Calculated properties

GeSiO4 [Cmmm, orthorhombic], +2.4% (001) biaxial strain, out-of-plane dimension fixed | HSE06@PBE | calculated direct gap E_g,dir: 4.487 eV
C40 tungsten disilicide | DFT-r2SCAN | calculated bandgap energy: 0.15 eV; vs measured: WSi2 (hexagonal, P6222): band gap = 0.4 eV (film, thermal gap from intrinsic region above 800 K, metastable phase, sheet resistivity vs temperature)
MoReS2Te2, 2D form | PBE+rVV10L | calculated bandgap energy: 0.00 eV
Sr5Bi3 [P6_3/mcm, hexagonal] | revTPSS (remark: doubtful: it includes the strain energy of another functional's geometry) | formation enthalpy: -0.95 eV atom⁻¹
La-123 (La-123), (001) in-plane biaxial strain of +2% | DFT-PBEsol | mean biaxial stress (tension positive): 4.917 GPa
Ag3Sb [Pm-3m, cubic], under 20 GPa | DFT-PBEsol | calculated bandgap energy: 0.00 eV; vs measured: Ag3Sb (phase not stated) at ambient pressure: band gap = 0 eV (metallic, no gap)
Ge3Si3N8 [P-6], -1% uniaxial strain along [11-20] | DFT-PBEsol | calculated bandgap energy: 3.23 eV
kyanite (Al2SiO5), under uniaxial strain of +1.5% in the [001] direction | DFT-r2SCAN | average volume per atom: 9.2 Å³/atom; vs measured: unstrained Al2SiO5 (P-1): volume = 9.14 Å³/atom (diffraction)
zincblende gallium nitride, (110) in-plane biaxial strain of +1.2% | PW91 | elastic strain energy: 4.069 meV per atom | mean biaxial stress (tension positive): 4.510 GPa
GaAl5As6 [Cm, monoclinic] | DFT-PBEsol (remark: doubtful) | average electron effective mass: 0.32 m_0
B11 TiAg [P4/nmm, tetragonal], under 6 GPa | EAM (force field) | average volume per atom: 16.8 Å³/atom; vs measured: TiAg (P4/mmm) at ambient pressure: volume = 17.17 Å³/atom (diffraction)
Fe3WSb4 [P2/m, monoclinic] | SCAN | calculated bandgap energy: 0.00 eV